Simulation summary

formula; symmetry; measured; method; remark; result
SnGe2O6; C2/c, no. 15; -; DFT-HSE06; -; "calculated least direct gap 4.33 eV; calculated band gap with spin-orbit coupling 4.22 eV"
DyNbO4; I41/a, no. 88; DyNbO4 (monoclinic fergusonite, C2/c): band gap = 4.93 eV (powder, UV-vis diffuse reflectance); PBE0; 4f levels left out; calculated least direct gap 6.51 eV
monazite-type NdAsO4; -; -; DFT-HSE06; 4f levels left out; calculated least direct gap 6.29 eV
Pb3Zn3V2TeO14; P321, no. 150; -; DFT-HSE06; -; calculated least direct gap 4.71 eV